Within MACE-MPA-0 (machine-learned potential), SrTlO6Br in P312 is found to have a formation enthalpy of -0.80 eV atom⁻¹.
L12 Fe3Ga (ε_[111] = -0.75%, uniaxial) was studied in r2SCAN+rVV10, where its DOS near E_F (about ±0.2 eV) equals 0.385 states/eV per atom, its average Fermi velocity equals 3.534 10⁵ m/s, its spin polarization around the Fermi energy equals -47.86 %, its maximum local spin moment equals 2.532 Bohr magnetons, its strain energy equals 0.715 meV per atom and its longitudinal stress in uniaxial tension (+) or compression (−) equals -2.488 GPa. When unstrained Fe3Ga (Fm-3m) is measured, the ordered moment is 1.7 μB (for Fe).